DFT results

According to GGA-PBEsol, orthorhombic barium plumbate has a bulk elastic modulus of 113 GPa.

At the r²SCAN level, MoNb in Cmmm shows an electronic DOS in a window of about ±0.4 eV centered on the Fermi energy of 0.659 states/eV per atom.

At the r²SCAN level, Ga6P3Sb2As (100) in C2 (6.1 Å thick film) shows a conduction band minimum below the vacuum level of 4.67 eV.

At the GGA-PBEsol level, V_Mg⁰ in Mg2NaKAs2 in P4mm (simulation box of 24 atoms) shows a calculated largest eigenvalue gap in the neighborhood of the Fermi level of 0.870 eV and a calculated highest occupied to lowest unoccupied eigenvalue gap of 0.000 eV.

According to GGA-PBE, ScBiSb2Se2Te4 in Pm (remark: doubtful) has a hole effective mass m_h* harmonically averaged over directions of 0.406 m0.

At the GGA-PBE level, N_O (next to 2 Sn) in SnTi2Ba3O9 in Cmm2 (11.1% N doping) shows a total magnetic moment per cell of 1 Bohr magnetons and a largest on-site spin moment of 0.614 Bohr magnetons.

According to r²SCAN, TiHfW2O8 in Pmmm has a crystal density of 8.772 g/cm3, a mean NN distance of 1.989 Å, an a-axis lattice constant of 2.950 Å, a b of 6.794 Å, a c of 6.819 Å and an average distance from Ti to its 6 nearest neighbors of 1.982 Å.

According to GGA-PBEsol, MoW2SiGe5 in C2 has a formation energy of -0.08 eV atom⁻¹.

At the GGA-PBE level, SnGeSi4O12 in C2 shows an electron effective mass m* of 0.63 m0.

At the r²SCAN level, V_Y⁰ in sodium yttrium sulfide in R-3m (simulation box of 28 atoms) shows a total magnetic moment per cell of 3.001 Bohr magnetons and a largest on-site spin moment of 0.268 Bohr magnetons.

According to HSE06@PBE, Cd5MgS3Se3 in Pm has a calculated largest eigenvalue gap in the neighborhood of the Fermi level of 1.880 eV and a calculated highest occupied to lowest unoccupied eigenvalue gap of 1.880 eV.

At the GGA-PBE level, Hf_Zr in PZT 50/50 in Pmm2 (site fraction 1/4) shows an a-axis lattice constant of 4.030 Å, a b of 7.975 Å, a c of 4.456 Å, an average distance from the impurity site to the 5 nearest atoms of 2.058 Å and a ΔV/V (per-atom volumes) of -0.682 %.

According to PET-OMAD-S+D3(BJ) (machine-learned potential), Sn4SSe7 in Pm has a volume per atom of 23.1 Å3/atom.

At the GGA-PBEsol level, W3MoCr4N8 in P-3m1 (remark: doubtful) shows a formation energy of -0.58 eV atom⁻¹.

According to DFT-LDA, SnHfO4 (100) in Cmmm (10.2 Å thick film) has a calculated direct gap E_g,dir of 1.172 eV.

At the WC level, V_Nb⁰ in anti-NiAs-type niobium mononitride (simulation box of 36 atoms) shows an electronic DOS in a window of about ±0.4 eV centered on the Fermi energy of 0.265 states/eV per atom.

According to GGA-PBE, In_Pd in NiPd in R-3m (6.25% In doping) has an electronic DOS in a window of about ±0.4 eV centered on the Fermi energy of 1.384 states/eV per atom, a spin polarization ratio near the Fermi energy of -59.31 % and a largest on-site spin moment of 0.818 Bohr magnetons.

According to EAM (force field), the (0001) surface of hcp Ru in P63/mmc (4.2 Å film) has a γ_surf of 3.03 J/m^2.

At the r²SCAN level, V_Ag⁰ in In4CuAg in I422 (simulation box of 24 atoms) shows an avg. 1NN radial relaxation around the defect (+ outward, − inward) of -0.112 Å and a maximum atomic displacement in the host lattice of 0.146 Å.

Experiment gives undoped MoO3 (orthorhombic alpha-MoO3, Pnma) a band gap of 3.2 eV. According to HSE, V_Mo⁰ (site 1 of 2) in beta′-molybdenum(VI) oxide in P21/c (simulation box of 32 atoms) has a calculated largest eigenvalue gap in the neighborhood of the Fermi level of 1.913 eV and a calculated highest occupied to lowest unoccupied eigenvalue gap of 1.913 eV.

According to GGA-PBEsol, Ga3PAs2 (11-20) in P3m1 (3.9 Å thick film) has a calculated band gap of 1.59 eV.

Experiment gives bulk BAs (zinc blende, F-43m) a smallest direct gap of 4.12 eV (300 K, spectroscopic ellipsometry). At the DFT-LDA level, cubic boron arsenide (110) (15.2 Å thick film) shows a calculated direct gap E_g,dir of 1.327 eV.

At the rev-vdW-DF2 level, a free-standing 2D crystal of In2ClBr in Amm2 (1 monolayer) shows an electron effective mass m* of 0.34 m0.

At the DFT-LDA level, V_Te⁰ (site 1 of 4) in antimony(III) telluride in Immm (Te-rich case, periodic cell with 30 atoms) (remark: doubtful: it includes the strain energy of another functional's geometry) shows an E_f of 1.12 eV.